With DFT-HSE06, we obtain for Ga7P6Sb (R3m) a calculated band gap of 0.68 eV. With DFT-r2SCAN, we obtain for Ag2NiCo (P-6m2) (remark: doubtful: it includes the strain energy of another functional's geometry) a ΔHf of 0.38 eV per atom. With HSE06+D3(BJ), we obtain for C2As2F12N2Te4 (P21/c) (at 2 GPa) a calculated smallest direct gap of 2.012 eV. Measurements on PbSnO3 (Fd-3m) at ambient pressure find a band gap of 2.8 eV (powder, UV-vis diffuse reflectance). Calculations on PbSnO3 (R-3c) (at 6 GPa) with DFT-r2SCAN yield a calculated smallest direct gap of 3.253 eV. With DFT-PBEsol, we obtain for TiMgN2 (R-3m) (remark: doubtful: the gap is so narrow that the bands may be inverted) a CBM effective mass of 0.41 mₑ. Calculations on Ti2ZrMoO8 (P422) (at 1.5 GPa) with rMS-RPBEl yield a highest spin moment of any atom of 1.648 μ_B. With TASK, we obtain for Sn4SrBaO6 (Amm2) a directionally averaged hole effective mass (harmonic mean) of 0.409 mₑ. When Pt2U (Cmcm) is measured, the volume is 18.61 Å³/atom (diffraction). With optPBE-vdW, we obtain for Pt2U (Cmcm) (remark: doubtful) a volume per atom of 19.8 A^3/atom. Calculations on Al2La4O (I4/mmm) (+3.6% shear strain between [110] and [001]) with SG4 yield a N(E) within ~0.2 eV of EF of 0.911 states/eV per atom. With PET-MAD-S 1.6+D3(BJ) (machine-learned potential), we obtain for HfGe3O8 (P-1) (P-1 order with 46% unlike pairs) a ΔE vs. P2 order of -1.892 meV per atom. Calculations on InGa3BAs5 (R3m) (at 2 GPa) with GFN1-xTB (tight binding) yield a volume per atom of 21.4 A^3/atom. Calculations on Y2SrS3 (P-3m1) (P-3m1 order with 17% unlike pairs) with DFT-HSE06 (remark: doubtful: it includes the strain energy of another functional's geometry) yield a relative energy vs. the P-3m1 ordering with 33% heteroatomic pairs of 3.836 meV per atom.